1. platinum bismuth antimonide (Pt4Bi7Sb) (space group R3): GGA-PBEsol average DOS within approximately ±0.4 eV of the Fermi level 0.340 states/eV per atom
2. PdNiGeSi (space group Pm), pressure: 3 GPa: DFT-LDA average DOS within approximately ±0.4 eV of the Fermi level 0.284 states/eV per atom
3. Ti2Sn2S5Te3 (space group Pm), +2.4% biaxial strain in the (001) plane, other dimensions held: DFT-LDA average DOS within approximately ±0.4 eV of the Fermi level 0.394 states/eV per atom
4. Rh-Co-Cu-Ni compound RhCoCuNi (space group Pmm2), Pmm2 ordering, 100% unlike pairs: GGA-PBE average DOS within approximately ±0.4 eV of the Fermi level 1.226 states/eV per atom, DOS spin polarization near E_F -55.01 %, maximum local spin moment 1.959 μB, energy relative to the Pmm2 ordering with 50% unlike pairs -29.07 meV/atom
5. Ti-Au-Al compound TiAu3Al8 (space group C222): WC average DOS within approximately ±0.4 eV of the Fermi level 0.404 states/eV per atom
6. tantalum tungsten molybdenum silicide (TaWMo2Si8) (space group Pmmm), (100) biaxial strain, ε = +1.5%: SCAN average DOS within approximately ±0.4 eV of the Fermi level 0.198 states/eV per atom
7. mercury manganese telluride (HgMn3Te4) (space group P-3m1), non-spin-polarized: GGA-PBEsol average DOS within approximately ±0.4 eV of the Fermi level 1.126 states/eV per atom
8. thorium antimonide (Th5Sb3) (space group P6_3/mcm): r²SCAN+D3(BJ)-ATM average DOS within approximately ±0.4 eV of the Fermi level 1.025 states/eV per atom
9. niobium tungsten molybdenum selenide (NbW2MoSe8) (space group Pmm2), uniaxially strained by -3.6% along [001], zero transverse strain: MS2 (remark: doubtful: the average over energy may be far from the value at the Fermi level itself, and can even change the other way) average DOS within approximately ±0.4 eV of the Fermi level 0.276 states/eV per atom
10. yttrium manganese selenide (Y2Mn2Se7) (space group Fd-3m): GGA-PBEsol (remark: not the ground state) average DOS within approximately ±0.4 eV of the Fermi level 0.330 states/eV per atom, DOS spin polarization near E_F 12.90 %, maximum local spin moment 3.079 μB
11. W3NbSe5Te3 (space group P3m1): LAK (remark: doubtful) average DOS within approximately ±0.4 eV of the Fermi level 0.265 states/eV per atom
12. AlB2As3 (space group P-3m1), at 3 GPa: DFT-LDA average DOS within approximately ±0.4 eV of the Fermi level 0.331 states/eV per atom
13. Ir-Co compound IrCo2 (space group Immm), (010) biaxial strain, ε = +4.5%: rSCAN average DOS within approximately ±0.4 eV of the Fermi level 1.117 states/eV per atom, maximum local spin moment 2.081 μB
14. GeSi3C3Sn (space group P3m1), pressure: 2 GPa: GFN1-xTB (tight binding) average DOS within approximately ±0.4 eV of the Fermi level 0.123 states/eV per atom
15. W3NbS7Se (space group P3m1), (0001) biaxial strain, ε = +2%: DFT-LDA (remark: doubtful) average DOS within approximately ±0.4 eV of the Fermi level 0.195 states/eV per atom
16. palladium chromium oxide (PdCrO2) (space group C2/m): GGA-PBE average DOS within approximately ±0.4 eV of the Fermi level 0.327 states/eV per atom, maximum local spin moment 2.518 μB; vs measured: PdCrO2 (R-3m): ordered moment = 2.2 μB (for Cr, at 2 K, by neutron diffraction, on a single crystal)
17. V2O3 (space group Pnma): GGA-PBE average DOS within approximately ±0.4 eV of the Fermi level 0.656 states/eV per atom, DOS spin polarization near E_F 66.02 %
18. tungsten molybdenum rhenium selenide (W2MoReSe8) (space group Pm): PBE+D3(BJ) average DOS within approximately ±0.4 eV of the Fermi level 0.317 states/eV per atom
19. Fe2SnGe (space group P-6m2): GGA-PBEsol average DOS within approximately ±0.4 eV of the Fermi level 0.829 states/eV per atom, DOS spin polarization near E_F -41.09 %, maximum local spin moment 1.582 μB
20. ScBSb2 (space group Amm2): TPSS average DOS within approximately ±0.4 eV of the Fermi level 0.491 states/eV per atom
21. lambda-Fe2W: GGA-PBE (remark: doubtful) average DOS within approximately ±0.4 eV of the Fermi level 1.146 states/eV per atom, DOS spin polarization near E_F 7.53 %, maximum local spin moment 1.180 μB
22. indium silver oxide (In3Ag5O4) (space group C2/m), pressure: 5 GPa: GGA-PBE average DOS within approximately ±0.4 eV of the Fermi level 0.258 states/eV per atom
23. hafnium zirconium vanadium nitride (HfZrVN3) (space group P-3m1), P-3m1 ordering, 33% unlike pairs: GGA-PBE average DOS within approximately ±0.4 eV of the Fermi level 0.541 states/eV per atom
24. cobalt ditelluride (space group Pa-3): PW91 average DOS within approximately ±0.4 eV of the Fermi level 0.674 states/eV per atom